At the GFN1-xTB (tight binding) level, ordered InAs₀.₇₅P₀.₂₅ [P-43m, no. 215] (remark: without LO-TO splitting) shows a top optical phonon of 319 cm⁻¹.
At the PET-OMat-S (machine-learned potential) level, Ga₂La [P6/mmm, no. 191] shows a lowest optical phonon at the zone centre (negative if imaginary) of 49.31 cm⁻¹.
At the HSE06@PBE level, Al₂GaP₃ [Cmc2₁, no. 36] (Cmc21 configuration, 56% heteroatomic pairs) shows a calculated band gap of 2.48 eV.
At the r2SCAN level, CdY₂P₂Br₂ [R3m, no. 160] (under biaxial strain of +0.75% in the (0001) plane) shows an energy relative to the unstrained cell of 0.831 meV/atom and a mean in-plane stress, positive in tension of 0.671 GPa.
According to PBE, Ge₂InSbTe₅ [Cm, no. 8] (under biaxial strain of +4.5% in the (100) plane) (remark: doubtful: the gap is so narrow that the bands may be inverted) has a mean electron mass of 0.17 electron masses.
At the r2SCAN level, MoTa₂Si₆ [I4/mmm, no. 139] shows a density of states within about 0.2 eV of the Fermi level of 0.211 states/eV per atom.
At the PBE+U level, Sn₅Ru₆SmEu₂ [Immm, no. 71] shows a volume of 21.2 Å³ per atom.
At the PBEsol level, Cr4GaAlC2 [P-6m2] (-0.5% biaxial strain in the (0001) plane) shows a density of states within about 0.2 eV of the Fermi level of 0.814 states/eV per atom.
According to PBE, Fe₂Dy₉P₄ [P4/mbm, no. 127] has a lattice constant a of 12.88 Å and a lattice constant c of 3.976 Å.
At the PBEsol level, InY₂N₃ [P-3m1, no. 164] (constrained to the Sc₂InN₃ lattice) shows an elastic constant C33 of 478.1 GPa, an elastic constant C44 of 164.1 GPa, a Poisson's ratio (Hill average) of 0.300, a longitudinal speed of sound in a polycrystal of 8.188 km/s, a transverse speed of sound in a polycrystal of 4.379 km/s and an elastic Debye temperature of 642.3 K.
At the PBEsol level, TiZrBa₂O₆ [P4/mmm, no. 123] (initial symmetry Pmm2) (remark: doubtful: it includes the strain energy of another functional's geometry) shows an energy of formation of -3.29 eV per atom.
At the r2SCAN level, an ultrathin sheet of ordered CoCl₁.₅Br₁.₅ (remark: doubtful) shows an electron affinity of 5.56 eV.
According to LDA, hexagonal diamond elemental silicon [P6₃/mmc, no. 194] (remark: doubtful: the gap is so narrow that the bands may be inverted) has a mean electron mass of 0.27 electron masses. In the lab, Si (phase not stated) shows an electron mass of 0.19 m_e (lowest value of the anisotropic mass).
At the PBEsol level, ReNiAs [F-43m] shows a density of 12.08 g/cm³, a mean distance to the nearest neighbour of 2.426 Å, a lattice constant a of 5.603 Å and a mean distance from the As site to its 4 nearest neighbours of 2.426 Å.
According to PBE, ordered W₀.₅Mo₀.₅N [Pmm2, no. 25] has a lattice constant a of 2.871 Å, a lattice constant b of 2.882 Å, a lattice constant c of 4.980 Å, a density of 12.41 g/cm³, a mean distance to the nearest neighbour of 2.179 Å and a shortest distance from N to its first shell of neighbours of 2.162 Å.
According to PBEsol, tetragonal perovskite barium metatitanate has a volume of 12.8 Å³ per atom. As measured, it has a volume of 12.86 Å³/atom (diffraction).